Simulation summary

With BEEF-vdW, we obtain for BaHgSe2 [Pmc21] a calculated E_gap of 0.94 eV. In experiments on BaHgSe2 (Pmc21), the band gap is 1.56 eV (optical diffuse reflectance spectroscopy).